crystal  symmetry  case  functional  remark  result  measured
Ga<sub>3</sub>Ni<sub>12</sub>V  P4/mmm  zinc replacing nickel (Zn<sub>Ni</sub>) (site 2 of 5), 8.33% Zn substitution  r2SCAN  -  density of states within about 0.4 eV of the Fermi level 0.598 states/eV per atom; net spin moment of the cell 0.000 μB; largest spin moment on one atom 0.000 μB  -
Np2Ni2In  P4/mbm  (100) surface, 7.0 Å film  LDA+SOC  not the ground state  density of states within about 0.2 eV of the Fermi level 2.728 states/eV per atom; largest spin moment on one atom 3.283 μB; largest orbital moment on one atom, in size 3.512 μB  -
Ag2Cu4Al  R3m  -  PBEsol  -  density of states within about 0.2 eV of the Fermi level 0.303 states/eV per atom  -
Pt4In  I4/m  (100) surface, 6.3 Å film  HSE06  doubtful: it includes the strain energy of another functional's geometry  surface energy 1.69 J/m2  -
ScIrGa2  P21/m  Ti substituting for Sc, 1 in 8  PBEsol  -  density of states within about 0.4 eV of the Fermi level 0.574 states/eV per atom  -
YLa<sub>2</sub>Sb<sub>2</sub>  P4/mbm  -  PBEsol  -  lowest optical phonon at the zone centre (negative if imaginary) 61.97 cm⁻¹  -
CuMgP  F-43m  (110) slab, film 8.2 angstroms in thickness  LDA  -  electron affinity 3.61 eV  -
WTa<sub>4</sub>Se<sub>10</sub>  -  niobium replacing tantalum (Nb<sub>Ta</sub>) (site 4 of 4) in a sheet, substitution level 1/8  rMS-RPBEl  -  density of states within about 0.4 eV of the Fermi level 0.453 states/eV per atom  -
BiMnS<sub>2</sub>Br  C2/m  (100) slab, film 18.7 angstroms in thickness  LDA  not the ground state  electron affinity 4.12 eV  -
γ-MoCuO<sub>4</sub>  -  indium replacing copper (In<sub>Cu</sub>) (site 2 of 3), substitution level 1/6  PBEsol  doubtful  substitution energy -2.33 eV  -
Mo<sub>4</sub>TaSe<sub>10</sub>  P1  tungsten replacing molybdenum (W<sub>Mo</sub>) (site 3 of 4), substitution level 1/8  MACE-MPA-0 (machine-learned potential)  doubtful: it includes the strain energy of another functional's geometry  substitution energy 0.30 eV  -
1T-SnSe<sub>2</sub>  -  lead replacing tin (Pb<sub>Sn</sub>), substitution level 1/9  r²SCAN+rVV10  -  lattice constant a 3.847 Å; lattice constant c 6.178 Å; mean distance from the doped site to its 6 nearest neighbours 2.801 Å; change in volume per atom 0.475 %  -
BiGaO<sub>4</sub>  Cmmm  (010) slab, film 10.1 angstroms in thickness  HSE12  -  electron affinity 7.33 eV  -
CrB-type ScSi  Cmcm  bismuth replacing scandium (Bi<sub>Sc</sub>), 25% Bi substitution  WC  -  density of states within about 0.4 eV of the Fermi level 0.520 states/eV per atom  -
PtFe  C2/m  -  LDA  -  magnetic moment 1.52 μB/atom  PtFe (P4/mmm): net moment 1.7 μB/atom
Al<sub>3</sub>Ir<sub>4</sub>Fe  P4/mmm  neutral aluminum vacancy defect (Vac<sub>Al</sub>) (site 3 of 3), relative to the pure elements, supercell of 32 atoms  PBEsol  -  formation energy 2.52 eV  -
Y2CrPt3Si4  P-4m2  neutral Pt-on-Si antisite (site 1 of 3), 30-atom cell  PBEsol+DMFT  -  largest lasting moment of a d shell in the paramagnet 2.833 μB; largest instantaneous moment of a d shell 3.238 μB  -
FeZn<sub>5</sub>Hg<sub>3</sub>Se<sub>9</sub>  Cm  two dopants in close proximity  MS-PBEl  -  net spin moment of the cell 8 μB; largest spin moment on one atom 3.435 μB  -
MnSe2O5  C2/c  (001) surface, 5.1 Å film  LDA  -  ionization potential 4.98 eV  -
ScInS2  R-3m  -  PBEsol  -  shear modulus (Hill average) 31.52 GPa; Young's modulus (Hill average) 79.26 GPa; elastic constant C11 99.71 GPa; elastic constant C12 26.43 GPa; elastic constant C13 32.02 GPa  -
CuAgF<sub>6</sub>  C2  -  r2SCAN  -  volume 12.0 Å³/atom  -
KCs<sub>3</sub>H<sub>4</sub>S<sub>2</sub>Se<sub>2</sub>  P1  -  AM05  -  hole mass (harmonic mean over directions) 1.076 m_e  -
A15 V<sub>3</sub>Si  -  -  HSE06  -  density of states within about 0.4 eV of the Fermi level 0.978 states/eV per atom  -
MgBaS<sub>2</sub>  Pnma  (001) slab, film 13.8 angstroms in thickness  HSE06  doubtful: the cell's symmetry or starting geometry may have kept it from a lower structure  electron affinity 3.07 eV  -
TiHf<sub>2</sub>Se<sub>6</sub>  P-31m  -  vdW-DF-cx  doubtful: it includes the strain energy of another functional's geometry  formation energy -1.32 eV/atom  -
SnGe<sub>3</sub>  I-42d  -  HSE06  doubtful  calculated smallest direct gap 0.225 eV  -
Hf2SnSe6  C2/m  neutral Se interstitial, 27-atom cell, from the pure elements  r²SCAN+D3(BJ)  -  formation energy 1.83 eV  -
In<sub>3</sub>La<sub>4</sub>  R-3  -  BEEF-vdW  doubtful: it includes the strain energy of another functional's geometry  formation energy -0.42 eV/atom  -
RuNi2Cu  P-6m2  neutral Ru-on-Cu antisite, 36-atom cell  PBEsol  doubtful  net spin moment of the cell 2.086 μB  -
Mo<sub>8</sub>W<sub>3</sub>Ta  Immm  (001) slab, film 14.2 angstroms in thickness  HSE06  -  calculated band gap 0.00 eV  -
Zr<sub>9</sub>Hf<sub>3</sub>O<sub>4</sub>  R32  fluorine replacing oxygen (F<sub>O</sub>) (next to 3 Hf and 3 Zr), substitution level 1/8  r²SCAN+D3(BJ)  -  density of states within about 0.4 eV of the Fermi level 0.542 states/eV per atom  -
AlCoGe  P4/nmm  (100) slab, film 7.8 angstroms in thickness  r2SCAN  -  density of states within about 0.2 eV of the Fermi level 0.559 states/eV per atom; spin polarisation near the Fermi level -10.46 %; largest spin moment on one atom 0.279 μB  -